{"formula": "Ge3H", "case": "sheet, with Br for the outermost H", "xc": "DFT (LDA)", "electron affinity χ [eV]": 5.35}
{"formula": "portlandite (CaH2O2)", "case": "ultrathin sheet, thickness of 4 layers", "xc": "HSE06@PBE", "electron affinity χ [eV]": 0.87}
{"formula": "Cd3SeTe2(010) surface", "sg": "Imm2, No. 44", "case": "20.6-Å-thick slab", "xc": "HSE06@PBE", "electron affinity χ [eV]": 4.26}
{"formula": "GeSi2N4(010) surface", "sg": "P2_1/m, No. 11", "case": "4.4-Å-thick slab", "xc": "DFT-PBEsol", "electron affinity χ [eV]": 5.31}
{"formula": "monoclinic GaAlO3", "sg": "C2/m", "case": "(100) surface, 11.5 Å film", "xc": "SCAN", "electron affinity χ [eV]": 3.15}
{"formula": "ordered ZnS0.5Te0.5(11-20) surface", "sg": "R3m, No. 160", "case": "8.1-Å-thick slab", "xc": "WC", "electron affinity χ [eV]": 3.58}
{"formula": "ordered Cd0.5Hg0.5S(11-20) surface", "sg": "P3m1, No. 156", "case": "6.2-Å-thick slab", "xc": "DFT-PBE", "electron affinity χ [eV]": 4.23}
{"formula": "ZnGeN2(010) surface", "sg": "P2_1/c, No. 14", "case": "9.6-Å-thick slab", "xc": "DFT-PBEsol", "electron affinity χ [eV]": 4.34}
{"formula": "In2GaAsP2(010) surface", "sg": "Cc, No. 9", "case": "6.2-Å-thick slab", "xc": "r²SCAN+D3(BJ)", "electron affinity χ [eV]": 4.68}
{"formula": "In4Ga2SeS5", "case": "ultrathin sheet", "xc": "DFT-PBEsol", "remark": "doubtful", "electron affinity χ [eV]": 4.49}
{"formula": "ordered Sb2Se0.5Te2.5(010) surface", "sg": "C2/m, No. 12", "case": "4.2-Å-thick slab", "xc": "DFT-PBEsol", "electron affinity χ [eV]": 3.71}
{"formula": "alpha-cristobalite SiO2(001) surface", "case": "5.2-Å-thick slab", "xc": "DFT (LDA)", "electron affinity χ [eV]": 4.72, "measured": "SiO2 (amorphous): electron affinity = 0.9 eV (298 K)"}
{"formula": "anatase HfO2(100) surface", "sg": "I4_1/amd, No. 141", "case": "4.0-Å-thick slab", "xc": "DFT-PBE", "electron affinity χ [eV]": 2.78, "measured": "HfO2 (phase not stated): electron affinity = 2.5 eV"}
{"formula": "TiGe2O6(001) surface", "sg": "C2, No. 5", "case": "11.7-Å-thick slab", "xc": "LDA+U", "electron affinity χ [eV]": 4.62}
{"formula": "WTe2", "case": "sheet, under +1% of biaxial strain in its plane", "xc": "DFT (LDA)", "electron affinity χ [eV]": 3.87}
{"formula": "diamond cubic Si(001) surface", "case": "film thickness: 9.5 Å, termination: H", "xc": "DFT-HSE06", "electron affinity χ [eV]": 3.57}
{"formula": "ZnSnO3", "sg": "C2/m", "case": "(100) surface, 18.9 Å film", "xc": "LAK", "electron affinity χ [eV]": 5.20}
{"formula": "zinc-blende InP", "sg": "F-43m", "case": "(110) surface, 12.5 Å film", "xc": "DFT-PBEsol", "electron affinity χ [eV]": 4.13, "measured": "electron affinity = 4.4 eV ((110) face, derived from the photoelectric threshold)"}
{"formula": "ordered GaTe0.5Se0.5", "sg": "Cm, No. 8", "case": "ultrathin sheet, 1-layer", "xc": "PBE+D3(BJ)", "remark": "doubtful", "electron affinity χ [eV]": 3.81}
{"formula": "BiSbTe3", "sg": "R3m, No. 160", "case": "ultrathin sheet, 1-layer", "xc": "HSE06@PBE", "remark": "doubtful", "electron affinity χ [eV]": 4.05}
{"formula": "Ge2Si(100) surface", "sg": "C2/m, No. 12", "case": "film thickness: 18.0 Å, termination: H", "xc": "HSE06@PBE", "electron affinity χ [eV]": 3.38}
{"formula": "TiZrSnS6", "case": "ultrathin sheet", "xc": "DFT-HSE06", "electron affinity χ [eV]": 5.30}
{"formula": "InAl2P2As(11-20) surface", "sg": "P3m1, No. 156", "case": "6.0-Å-thick slab", "xc": "RPBE", "electron affinity χ [eV]": 4.81}
{"formula": "SnPbGe6S3Se5", "case": "sheet", "xc": "DFT-PBE", "remark": "doubtful", "electron affinity χ [eV]": 3.63}
{"formula": "BiSb3SeTe5", "case": "ultrathin sheet", "xc": "r²SCAN+D4", "electron affinity χ [eV]": 4.21}
{"formula": "GeP", "case": "sheet", "xc": "HSE06+D3(BJ)", "electron affinity χ [eV]": 3.57}
{"formula": "PbSiAs2", "sg": "R3m, No. 160", "case": "ultrathin sheet, 1-layer", "xc": "r²SCAN+D3(BJ)", "remark": "doubtful", "electron affinity χ [eV]": 3.42}
{"formula": "3R-WS2", "case": "ultrathin sheet, 1-layer", "xc": "SCAN", "electron affinity χ [eV]": 4.00}
{"formula": "In5GaAs6", "sg": "Cm", "case": "(010) surface, 13.0 Å film", "xc": "DFT-r2SCAN", "electron affinity χ [eV]": 4.30}
{"formula": "rhombohedral BiI3", "case": "ultrathin sheet, thickness of 2 layers", "xc": "PBE+D3(BJ)", "electron affinity χ [eV]": 3.93}
{"formula": "rocksalt NaBr(110) surface", "case": "6.3-Å-thick slab", "xc": "DFT-r2SCAN", "electron affinity χ [eV]": 1.86, "measured": "NaBr (Fm-3m): electron affinity = 0.4 eV (experimental parameter quoted from the review by Poole et al.)"}
{"formula": "wurtzite ZnO(10-10) surface", "sg": "P6_3mc, No. 186", "case": "5.7-Å-thick slab", "xc": "DFT-PBE", "electron affinity χ [eV]": 4.55, "measured": "electron affinity = 4.6 eV (single crystal, (10-10) face, sputtered and annealed, extrapolated to time zero after annealing, ARUPS)"}